First-principles data

ZnZrNb2O8 (P2) by HSE06 -> calculated least direct gap 4.60 eV, calculated band gap with spin-orbit coupling 4.54 eV
BaY₂PtO₅ (P4/mbm) by HSE06 -> calculated least direct gap 4.09 eV
Cs2CaBr4 (I4/mmm) by HSE06 -> calculated least direct gap 5.73 eV
wurtz-stannite Ag₂CdSiS₄ by r²SCANh -> calculated least direct gap 2.18 eV, density 4.52 g/cm³, energy above competing phases -14 meV/atom; vs experiment: band gap = 2.56 eV (powder, diffuse reflectance)
Mg₃Ru₂O₇ (C2/m) by r2SCAN -> calculated least direct gap 0.29 eV
SrZrO3 (Cmcm) by HSE06 -> calculated least direct gap 5.10 eV, calculated band gap with spin-orbit coupling 5.09 eV
DyMoB₄ (Pbam) by HSE06 (remark: 4f levels left out) -> calculated least direct gap 0.60 eV
RhSbAs (P2₁/c) by r²SCAN+rVV10 -> calculated least direct gap 0.53 eV; vs experiment: band gap = 0.4 eV (ceramic, 300 to 500 K, approximate thermal gap, sintered sample, resistivity vs temperature)
arsenopyrite-type RuSbTe by HSE06 -> calculated least direct gap 1.56 eV, calculated band gap with spin-orbit coupling 1.43 eV; vs experiment: band gap = 0.5 eV, band gap = 0.5 eV (thermal gap, from data above 500 K, resistivity vs temperature)
CaSn₂F₆ (P1̄) by HSE06 -> calculated least direct gap 4.37 eV
Zn₂SnSiN₄ (Pmn2₁) by HSE06 -> calculated least direct gap 2.59 eV, calculated band gap with spin-orbit coupling 2.59 eV
Cu2MgSnTe4 (I-42m) by HSE06 -> calculated least direct gap 0.99 eV, calculated band gap with spin-orbit coupling 0.76 eV, density 5.36 g/cm³, energy above competing phases 1 meV/atom